{"compound": "CaAl2Ge2(10-11)", "space_group": "P-3m1", "system": "6.5 Å film", "method": "PBEsol", "CBM depth below vacuum [eV]": 4.19}
{"compound": "BiSbSeTe2", "system": "2D sheet", "method": "HSE06", "CBM depth below vacuum [eV]": 4.42}
{"compound": "perovskite MgGeO3(001)", "space_group": "Pnma", "system": "7.4 Å film", "method": "HSE06@PBE", "CBM depth below vacuum [eV]": 4.53}
{"compound": "MoSSe", "space_group": "Pm", "system": "2D sheet, 2 layers", "method": "PBE0@PBE", "remark": "doubtful", "CBM depth below vacuum [eV]": 3.62}
{"compound": "CdSiCl6", "space_group": "R3", "system": "2D sheet, 1 layer", "method": "rev-vdW-DF2", "CBM depth below vacuum [eV]": 3.99}
{"compound": "KI", "system": "(001) slab, about 11 Å thick, with Na for the outermost K", "method": "PBEsol", "CBM depth below vacuum [eV]": 2.80}
{"compound": "WMoS3Se", "system": "2D sheet", "method": "r²SCAN", "remark": "doubtful", "CBM depth below vacuum [eV]": 4.27}
{"compound": "BiSeI", "space_group": "Pnma", "system": "(010) surface, 6.3 Å film", "method": "PBEsol", "CBM depth below vacuum [eV]": 4.19, "observed": "BiSeI (Pnma): electron affinity = 4.1 eV (film, UPS ionisation energy minus the measured optical gap)"}